First-principles data

1. bcc iron, +3% (110) biaxial strain: PBEsol volume 11.2 Å³ per atom [experiment: unstrained Fe (Im-3m): volume 11.84 Å³/atom (diffraction)]